BiTe2Br4 (P-1, triclinic); HSE; theoretical direct band gap: 1.49 eV
ThSnF6 (P3, trigonal); DD-r²SCANH with spin-orbit coupling; theoretical band gap: 7.6 eV
LaNi2PtB (Imma, orthorhombic); r²SCAN; net magnetization: 0.0 μ_B/atom
VMnNi6 (P4/mmm, tetragonal); r²SCAN+rVV10; site magnetic moment (max.): 3.47 μB; magnetization: 0.66 T; unsigned degree of spin polarisation at E_F: 61 %; E(lowest non-FM order) − E(FM): 10 meV per magnetic atom
monoclinic MnSb2S4; r²SCAN+rVV10; site magnetic moment (max.): 4.31 μB; magnetization: 0.00 T; E(lowest non-FM order) − E(FM): -15 meV per magnetic atom
CsTi2F9 (P4/mmm); r²SCAN; theoretical band gap: 3.0 eV
KMgCoH6 (C2/m, monoclinic); GGA-PBE; formation energy: -0.2 eV/atom
LaRh3Ge2 (P6/mmm, hexagonal); r²SCAN; mass density: 9.38 g cm⁻³; energy above the convex hull of competing phases: 21 meV per atom; energy of cohesion: 5.56 eV/atom; DOS(E_F): 0.25 per eV per atom
AgI (Fm-3m, cubic); an optimally tuned hybrid (PBE-based, with a spin-orbit correction); offset of the lowest direct gap above the band gap, calculated with the optimally tuned hybrid: 1.81 eV
KLiP2O6 (C2, monoclinic), gap: HSE06, wavelength: 589, thickness: 500; r²SCAN with independent particles and HSE06's gap, at 589 nm; index of refraction at λ = 589 nm (if hν is below the direct bandgap): 1.54; double refraction at 589 nm (if that is longer than the direct-gap wavelength): 0.026
CuRu2O6 (P4_2/mnm, tetragonal); r²SCAN; mean atomic volume: 10 Å³/atom
2H-MoTe2 (P63/mmc); rev-vdW-DF2; mean atomic volume: 25 Å³/atom; vs experimental value: volume = 24.96 Å³/atom (diffraction)